gamma-caesium lead triiodide [Pnma] was studied in vdW-DF3-opt2 (remark: it relaxed far from the starting structure), where its calculated E_g (direct) equals 1.80 eV.
Within B3LYP, geikielite (MgTiO3) [R-3] is found to have a formation energy from the elements of -3.3 eV atom⁻¹. In experiments on MgTiO3 (R-3), the formation enthalpy is -1570 kJ/mol (298 K, Kubaschewski's thermochemical tables).